* filled skutterudite LaOs$_4$Sb$_{12}$: r2SCAN meta-GGA ΔE$_f$ -0.3 eV/atom
* Y2Rh9Zn8 [R-3m]: r2SCAN meta-GGA ΔE$_f$ -0.4 eV/atom
* Pt$_2$Si (diplatinum silicide) [No. 225]: r2SCAN+rVV10 ΔE$_f$ -0.7 eV/atom [observed: Pt2Si (I4/mmm): formation enthalpy = -213 kJ/mol (298 K)]
* YScS$_2$ [No. 227]: DFT (PBEsol) ΔE$_f$ -2.1 eV/atom
* CuInGeSiAs$_4$ [No. 82]: r2SCAN meta-GGA ΔE$_f$ -0.2 eV/atom
* PrCd$_2$ [No. 191]: r2SCAN meta-GGA ΔE$_f$ -0.4 eV/atom [observed: formation enthalpy = -138 kJ/mol (powder, 298 K, solution calorimetry in liquid Sn)]
* HOF [No. 19]: HSE06+D3 ΔE$_f$ -0.4 eV/atom
* YInTe$_2$ [No. 166]: rev-vdW-DF2 ΔE$_f$ -1.0 eV/atom
* K$_3$PdH$_3$ [No. 127]: r2SCAN+rVV10 ΔE$_f$ -0.3 eV/atom
* Ti2Ge2SbTe [Pmma]: r2SCAN meta-GGA ΔE$_f$ -0.5 eV/atom
* LiBaCl$_3$ [No. 221]: r2SCAN+rVV10 ΔE$_f$ -2.6 eV/atom
* LiCoO2 [P63mc], no spin: r2SCAN+U ΔE$_f$ -1.6 eV/atom [observed: LiCoO2 (R-3m): formation enthalpy = -679.6 kJ/mol (powder, 300 K)]
* Li$_4$ZnAl [No. 156]: r2SCAN meta-GGA ΔE$_f$ -0.2 eV/atom
* ThCr2Si2-type ScCo$_2$Si$_2$: DFT-LDA ΔE$_f$ -0.9 eV/atom
* TiO2 [P2/m]: r2SCAN meta-GGA ΔE$_f$ -3.3 eV/atom [observed: TiO2 (phase not stated): formation enthalpy = -939.7 kJ/mol (298.15 K)]
* LiMgRh [No. 216]: r2SCAN+rVV10 ΔE$_f$ 0.2 eV/atom
* CsPdBr3 [C2/m]: r2SCAN+rVV10 ΔE$_f$ -1.1 eV/atom
* orthorhombic silicon disulfide: r2SCAN meta-GGA ΔE$_f$ -0.8 eV/atom [observed: formation enthalpy = -250.6 kJ/mol (298 K)]
* Li$_4$MnZr$_2$I$_{12}$ [No. 162]: r2SCAN+rVV10 ΔE$_f$ -1.1 eV/atom
* Pd10Pt12Cu5 [F-43m]: DFT (PBEsol) ΔE$_f$ 0.0 eV/atom
* Cs$_3$RhClF$_5$ [No. 12]: r2SCAN+rVV10 ΔE$_f$ -2.5 eV/atom
* ordered La$_3$In$_{0.5}$Ga$_{0.5}$ [No. 123]: DFT (PBEsol) ΔE$_f$ -0.3 eV/atom
* ScS (scandium monosulfide) [No. 194]: DFT (PBEsol) ΔE$_f$ -1.9 eV/atom [observed: ScS (NaCl type, Fm-3m): formation enthalpy = -413 kJ/mol (298 K)]
* LiRaF3 [Pm-3m]: r2SCAN+rVV10 ΔE$_f$ -3.8 eV/atom
* KH$_3$TeO$_4$ [No. 33]: r2SCAN+rVV10 ΔE$_f$ -1.3 eV/atom
* LiCl (lithium chloride) [No. 62]: r2SCAN meta-GGA ΔE$_f$ -2.0 eV/atom [observed: LiCl (Fm-3m): formation enthalpy = -408.27 kJ/mol, or -2.1157 eV/atom (powder, 298.15 K, solution calorimetry)]
* GeH$_3$F [No. 36]: r2SCAN+rVV10 ΔE$_f$ -0.6 eV/atom
* LiTa(BO$_3$)$_2$ [No. 148]: r2SCAN meta-GGA ΔE$_f$ -2.7 eV/atom
* LiIr3 [P63/mmc]: r2SCAN meta-GGA ΔE$_f$ 0.0 eV/atom
* ZrSeS [No. 11]: r2SCAN+rVV10 ΔE$_f$ -1.7 eV/atom
* BaTi$_2$O$_5$ (barium dititanate) [No. 65]: r2SCAN meta-GGA ΔE$_f$ -3.3 eV/atom
* Ti$_3$TcC$_2$As$_2$ [No. 156]: DFT (PBEsol) ΔE$_f$ -0.7 eV/atom